Simulation summary

DFT-r2SCAN run on (0001)-oriented hexagonal Sr3IrN3 surface (P63/m, #176), 10.5-Å-thick slab finished: ionization energy = 2.84 eV
rVV10 run on monoclinic Sn3PtS4Se4 (Pm, #6), neutral tin vacancy defect (Vac_Sn) (next to 2 S and 4 Se), 24-atom supercell, referenced to the pure elements finished: defect formation energy = 3.22 eV
DFT-r2SCAN run on CuAlF6 (R-3), neutral Cu vacancy, 32-atom cell finished: reflectance at 589 nm = 11.87 %, 589 nm refractive index = 1.822, imaginary part of the refractive index at 589 nm = 0.553, 193 nm refractive index = 1.088, imaginary part of the refractive index at 193 nm = 0.039
HISS run on (100)-oriented tetragonal ordered Ca3Ga0.5Al0.5 surface (I4/mmm, #139), 10.5-Å-thick slab finished: near-Fermi-level density of states (DOS, window half-width ≈ 0.2 eV) = 0.605 states/eV per atom
DFT-r2SCAN run on MoO2 (Fm-3m), P substituting for O, 1 in 32 (remark: doubtful: the result may have an error that comes from the set-up or the analysis) finished: highest spin moment of any atom = 1.381 Bohr magnetons
DFT-r2SCAN run on monoclinic Sr2SnO2S2 (C2/m, #12), selenium atom occupying a sulfur lattice site (Se_S), 1-in-8 replacement finished: substitution energy = 0.26 eV
DFT-r2SCAN run on (010)-oriented orthorhombic HfZr3NbN5 surface (Imm2, #44), 6.8-Å-thick slab finished: work function φ = 2.23 eV
HSE06+D3 run on trigonal HgBr2 (P-3m1, #164), nanosheet, 3L finished: calculated smallest direct gap = 2.850 eV [observed: bulk HgBr2 (Cmc21): band gap 3.3 eV]
MACE-MPA-0 (machine-learned potential) run on TiAl2 (I41/amd), W substituting for Al (next to 8 Al and 4 Ti), 1 in 16 finished: substitution energy = 0.85 eV
r2SCAN+D3(BJ) run on monoclinic ScSbS3 (P21/m, #11), nanosheet, 2L finished: mean nearest-neighbor separation = 2.546 angstrom, separation of the outermost nuclei along the surface normal = 15.27 angstrom, average layer spacing d_avg = 9.110 angstrom
DFT-HSE06 run on trigonal Cd3ZnS2Te2 (P3m1, #156) finished: calculated energy gap = 0.96 eV
DFT-r2SCAN run on (100)-oriented tetragonal MnPd2Ga surface (I4/mmm, #139), 7.9-Å-thick slab finished: work function φ = 4.37 eV